Simulation summary

Compound & Space group & Case & Method & Remark & Result & experiment \\
\hline
B2 CoSc & - & - & DFT (r2SCAN) & - & volume per atom 15.4 A^3/atom & volume = 15.55 Å³/atom (diffraction) \\
tetragonal C$_{4}$LaSr & I4$_{1}$/amd & - & DFT (r2SCAN) & - & transparency bandwidth above the lowest plasmon energy 0.65 eV; spectral width of the hyperbolic region 0.18 eV; CIELAB chroma 40; L* value 42; CIELAB a* 37; CIE 1976 colour parameter b* 15 & - \\
tetragonal Ga$_{4}$I$_{8}$LaTl & I-4 & - & r2SCAN+rVV10 & - & net spin moment 0.00 μB/atom & - \\
monoclinic Ba$_{13}$GeO$_{14}$ & P2$_{1}$/m & gap: HSE06, wavelength: 589, thickness: 500 & r2SCAN with independent particles and HSE06's gap & - & polarization-dependent absorption edge shift 1.62 eV; optical absorption coefficient α at 589 nm 2.85 per μm; theoretical maximum solar cell efficiency for a film 500 nm thick 26.5 %; high-frequency dielectric constant ε$_{∞}$ in the independent-particle approximation 4.01 & - \\
wurtzite AlSb & P6$_{3}$mc & temperature: 300 & Boltzmann equation in the hybrid HSE06 & - & average lattice thermal conductivity at room temperature from the Boltzmann transport equation (HSE06) 49.08 W/m·K; phonon thermal conductivity κ$_{ph}$ in the direction where it is lowest, from the Boltzmann equation with HSE06 at room temperature 48.25 W/m·K; ratio of largest to smallest principal lattice thermal conductivity at room temperature from the phonon Boltzmann equation at the HSE06 level 1.03; HSE06-BTE average phonon linewidth normalized by frequency at room temperature 0.18 %; coherence (tunnelling) conductivity normalised to total κ$_{L}$ at room temperature (HSE06 + BTE) 0.05 % & AlSb (sphalerite, F-43m): thermal conductivity = 60 W/(m K) (300 K) \\
(31-1)-oriented monoclinic C$_{3}$Mo$_{2}$Ta$_{2}$ surface & C2/m & - & DFT (r2SCAN) & - & specific surface energy 1.87 J/m2 & - \\
hexagonal CrScTe$_{3}$ & P6$_{3}$22 & - & hybrid DFT (HSE06) & - & volume per atom 28.0 A^3/atom & - \\
monoclinic N$_{4}$SrTa$_{2}$ & P2$_{1}$ & - & HSE06, of the electrons alone, at long wavelengths & - & n 2.285; refractive index anisotropy (Δn) 0.057 & - \\
(101)-oriented tetragonal AlGaLi$_{2}$Si$_{2}$ surface & P-4m2 & - & DFT (r2SCAN) & may be polar & specific surface energy 0.96 J/m2 & - \\
rhombohedral C$_{5}$Nb$_{2}$Ta$_{4}$ & R-3m & - & DFT (r2SCAN) & - & RMS Fermi velocity v$_{F}$,rms 5.79 10⁵ m/s; plasma frequency for light polarized along a 4.76 eV; plasma frequency ω$_{p}$ along b 4.76 eV; c-axis plasma energy ħω_p 3.06 eV & - \\
monoclinic SSi$_{2}$Te & P2$_{1}$ & - & r2SCAN+rVV10 & - & net spin moment 0.00 μB/atom & - \\
(101)-oriented tetragonal Al$_{2}$MoN$_{4}$ surface & I-42d & - & DFT (r2SCAN) & - & specific surface energy 1.71 J/m2 & - \\
tetragonal AlGaGeN$_{4}$Zn & I-4 & temperature: 300 & Boltzmann equation in r2SCAN & - & isotropic average of the lattice thermal conductivity tensor at room temperature (Boltzmann transport, r2SCAN meta-GGA) 70.43 W/m·K; minimum over directions of the r2SCAN lattice thermal conductivity (LTC) at room temperature 68.3 W/m·K; anisotropy factor κ$_{lat}$(max)/κ$_{lat}$(min) at room temperature from the BTE with the r2SCAN meta-GGA 1.09; mean ratio of phonon line width to phonon frequency at room temperature (DFT-BTE, r2SCAN) 0.45 %; fraction of the phonon thermal conductivity carried by interband tunneling at room temperature (r2SCAN BTE) 0.14 % & - \\
tetragonal Ba$_{2}$KNb$_{4}$O$_{12}$ & I4/mmm & - & r2SCAN, from the Fermi surface & - & average plasma frequency ω$_{p}$ 2.78 eV & - \\
Na3BaNiBi5 & P21/m & no spin & r2SCAN+rVV10 & - & enthalpy of formation -0.44 eV/atom & - \\
Cu7Pd2Te12 & P-31m & - & r2SCAN+rVV10 & - & volume per atom 22.1 A^3/atom & - \\
hexagonal P$_{5}$Sc$_{4}$Zr & P6$_{3}$/mmc & spin-orbit: if heavy & r2SCAN with the coupling to phonons & - & electronic heat capacity coefficient calculated with r2SCAN, after any correction for spin-orbit interaction 14.07 mJ/(mol K²) & - \\
Ni3InSn2 & P6/mmm & - & DFT (r2SCAN) & - & theoretical density 8.60 g/cm^3; decomposition energy (negative if stable) -26 meV per atom; cohesive energy E$_{c}$ 4.05 eV/atom; electronic density of states at the Fermi level N(E$_{F}$) 0.33 per eV per atom & - \\
hexagonal AlBFeO$_{12}$P$_{3}$ & P6$_{3}$ & - & r2SCAN+U & - & enthalpy of formation -2.57 eV/atom & - \\
cubic GePdS & P2$_{1}$3 & temperature: 300 & Boltzmann equation in r2SCAN+rVV10 & - & isotropic average of the lattice thermal conductivity tensor at room temperature (Boltzmann transport, r2SCAN meta-GGA) 19.95 W/m·K; lattice thermal conductivity along the least conductive direction at room temperature (BTE, r2SCAN) 19.95 W/m·K; anisotropy factor κ$_{lat}$(max)/κ$_{lat}$(min) at room temperature from the BTE with the r2SCAN meta-GGA 1.00; mean ratio of phonon line width to phonon frequency at room temperature (DFT-BTE, r2SCAN) 0.40 %; fraction of the phonon thermal conductivity carried by interband tunneling at room temperature (r2SCAN BTE) 1.00 % & - \\
gamma-N$_{3}$Nb$_{4}$ & - & - & DFT (r2SCAN) & - & compression modulus 301 GPa & - \\
rhombohedral N$_{2}$Sr$_{2}$Y & R-3m & - & DFT (r2SCAN) & - & theoretical density 4.31 g/cm^3; decomposition energy (negative if stable) 63 meV per atom; cohesive energy E$_{c}$ 4.59 eV/atom; electronic density of states at the Fermi level N(E$_{F}$) 0.15 per eV per atom & - \\
(10-13)-oriented trigonal C$_{2}$Mo$_{2}$Ti surface & P-3m1 & - & DFT-PBEsol & - & specific surface energy 2.82 J/m2 & - \\
(110)-oriented tetragonal Bi$_{3}$CoHf$_{3}$Rh$_{2}$ surface & I-4m2 & spin-paired calculation & DFT (r2SCAN) & - & specific surface energy 1.55 J/m2 & - \\